Computed values

- BaCuSF (P4/nmm): r2SCANh formation energy -2.34 eV per atom
- Sn3HgCs2S8 (P212121): B3LYP (remark: it relaxed far from the starting structure) formation energy -0.69 eV per atom
- beta-Na2S2 (P63/mmc): PBE0 formation energy -0.94 eV per atom; vs observed: formation enthalpy = -398 kJ/mol (powder, 298.15 K, experimental value quoted from the National Bureau of Standards tables)
- copper aluminate spinel: revPBE+D3 formation energy -2.17 eV per atom; vs observed: formation enthalpy = -1824 kJ/mol (powder, DSC of the reaction with CO)
- Sc5Si3 (P63/mcm): HSE06 formation energy -0.82 eV per atom; vs observed: formation enthalpy = -719.1 kJ/mol (solute-solvent drop calorimetry at 1473 K)
- TlTaS3 (Pnma): r2SCAN+rVV10, corrected for spin-orbit coupling formation energy -0.93 eV per atom
- Heusler SnTiCo2 (Fm-3m): r2SCAN+rVV10 formation energy -0.40 eV per atom; vs observed: formation enthalpy = -154 kJ/mol (powder, 298 K, high-temperature direct synthesis calorimetry)
- Ba5Nb4O15 (P-3m1): HSE06 formation energy -3.02 eV per atom
- Er2Ba3P4S16 (Pbcn): revPBE+D3 formation energy -1.26 eV per atom
- yttrium aluminum garnet (YAG): HSEsol formation energy -3.52 eV per atom; vs observed: formation enthalpy = -7177 kJ/mol, or -3.719 eV/atom (298 K, calorimetry)
- Pt2B (P63/mmc): LAK formation energy -0.17 eV per atom
- Pd3Si (Pnma): rVV10 formation energy -0.53 eV per atom; vs observed: formation enthalpy = -253 kJ/mol (298 K)
- mercuric fluoride (HgF2) (Fm-3m): rev-vdW-DF2 formation energy -1.46 eV per atom; vs observed: formation enthalpy = -422.6 kJ/mol, or -1.46 eV/atom (fluorite (C1), 298.15 K)
- C15 ytterbium dialuminide: r2SCAN+rVV10, corrected for spin-orbit coupling formation energy -0.52 eV per atom
- Zn2CaN2 (P-3m1): r2SCAN-L formation energy -0.50 eV per atom
- normal spinel magnesium aluminate: LAK formation energy -3.23 eV per atom; vs observed: formation enthalpy = -2312.9 kJ/mol (cubic, 298 K)
- rocksalt lanthanum monotelluride (Fm-3m): BLYP formation energy -1.60 eV per atom; vs observed: formation enthalpy = -279.2 kJ/mol, or -1.447 eV/atom (298 K, Knudsen effusion mass spectrometry)
- FeLa4Sb2S10 (Pbcm): revPBE formation energy -1.33 eV per atom
- rocksalt palladium hydride: r2SCAN+D4 formation energy -0.14 eV per atom
- CaF2 (Fm-3m): rVV10 formation energy -4.13 eV per atom; vs observed: formation enthalpy = -1219.6 kJ/mol (fluorite, 298.15 K)
- ω-tungsten diboride: r2SCAN+rVV10 formation energy -0.34 eV per atom
- pyrite-type nickel diselenide: PBEsol formation energy -0.31 eV per atom; vs observed: formation enthalpy = -115.5 kJ/mol (298.15 K, direct reaction calorimetry)
- CdGdCsSe3 (Cmcm): HSE06 formation energy -1.54 eV per atom
- NaScSe2O6 (Pnma): MS2 formation energy -1.79 eV per atom